Computed values

Ba3Pd2As2 in Immm, #71; r2SCAN+rVV10 (remark: metallic, and in good metals electrons carry most of the heat); Pugh's ratio B/G 2.39; longitudinal speed of sound 3.38 km/s; vt 1.75 km/s; average elastic wave velocity vm 1.96 km/s; Debye characteristic temperature 190 K; κL,min 0.41 W/(m K)
ordered CsSr0.5Ca0.5Cl3 in Fm-3m, #225; r2SCAN+rVV10 shifted to the HSE06 gap; long-wavelength refractive index 1.64; electronic dielectric constant 2.67; refractive index at a wavelength of 589 nm 1.65; Abbe value 47; threshold energy for direct absorption of 1 per micrometer 6.84 eV; calculated absorption edge offset above Eg 0.22 eV
Ag2SBr2 in C2/m, #12; r2SCAN+rVV10; cell volume per atom 23.8 Å³/atom
CsTaSBr4 in C2, #5; r2SCAN+rVV10; nearest-neighbour Ta–S distance 2.16 Å; nearest-neighbour Ta–Br distance 2.51 Å; nearest-neighbour Cs–Br distance 3.70 Å
CaLaPd2 in Fm-3m, #225; r²SCAN; calculated band-gap energy 0.00 eV
Mo2AlSi3 in P4mm, #99; r²SCAN; cell volume per atom 13.8 Å³/atom
Fr3(B12H12)At in R-3m, #166; r2SCAN shifted to the HSE06 gap with spin–orbit coupling; long-wavelength refractive index 1.80; electronic dielectric constant 3.25; refractive index at a wavelength of 589 nm 1.84; Δn (long-wavelength limit) 0.008; refractive-index anisotropy at 589 nm 0.011; Abbe value 31
CaEu3N2H2 in Cm; r²SCAN; E_form -0.93 eV atom⁻¹
Ba3Pt7Al2 in R-3m, #166; r²SCAN; nearest-neighbour Pt–Al distance 2.51 Å; Pt–Pt nearest-neighbor distance 2.82 Å; nearest-neighbour Ba–Al distance 3.32 Å; nearest-neighbour Ba–Pt distance 3.35 Å
KCoF6 in R-3m, #166; r2SCAN+U; absolute value of eQV_zz/h at the cobalt nucleus 185 MHz; highest pure quadrupole resonance frequency of cobalt 39.7 MHz; principal component of the electric field gradient at the fluorine site 21.7 ×10²¹ V/m²; F quadrupolar asymmetry parameter ηQ 0.18
CaHf4Se8 in R-3m, #166; r2SCAN+rVV10; compression modulus 44 GPa
BaSbO2F in Cmcm; r2SCAN shifted to the HSE06 gap; long-wavelength refractive index 1.86; electronic dielectric constant 3.45; refractive index at a wavelength of 589 nm 1.90; Δn (long-wavelength limit) 0.091; refractive-index anisotropy at 589 nm 0.103; Abbe value 31
YRhPdZn in F-43m, #216; r²SCAN; average Y Bader charge 1.66 e; average Rh Bader charge -0.99 e; average Pd Bader charge -0.83 e; average Zn Bader charge 0.16 e
Ag6HfF12 in R-3, #148; r²SCAN; nearest-neighbour Hf–F distance 2.00 Å; nearest-neighbour Ag–F distance 2.20 Å
C2H8N8O6 in P-1, #2; r2SCAN+rVV10; cell volume per atom 8.6 Å³/atom; vs experimental value: volume = 8.94 Å³/atom (153 K, diffraction)
MgAu5Ge in P4/mmm, #123; r²SCAN; Au 5d electron count per atom (filled states) 9.7; occupied Au 5d band centre relative to EF -4.84 eV; Ge 4s electron count per atom (filled states) 1.7; occupied Ge 4s band centre relative to EF -8.97 eV; Ge 4p electron count per atom (filled states) 3.1; occupied Ge 4p band centre relative to EF -4.37 eV